DFT results

compound; symmetry; case; theory; remark; computed electronic band gap [eV]; observed
Au₆Ba₂MgSi; No. 166; -; HISS; -; 0.0; -
NbRh; -; (001) film, about 11 Å thick, with V for the outermost Nb; BLYP; -; 0.0; -
AlIn₂NP₂; No. 44; -; HSEsol; -; 0.7; -
(001) CuGaV₂ surface; No. 11; 8.3 Å thick film; vdW-DF3-opt1; -; 0.0; -
Pd₂SbSr; No. 62; -; r2SCAN+SOC; -; 0.0; -
(100) BiIn surface; No. 129; 4.9 Å thick film; r2SCAN+D3(BJ); -; 0.0; -
BiInSe₃; No. 62; -; BLYP; -; 1.3; BiInSe3 (alloy, R-3m): band gap = 0.85 eV (film, optical)
Sn5S6Se4; C2/m; -; HISS; doubtful: the k-points may have missed a band edge, or a crossing of bands; 2.0; SnS1.2Se0.8 (alloy, P-3m1): optical gap = 1.71 eV (300 K, piezoreflectance)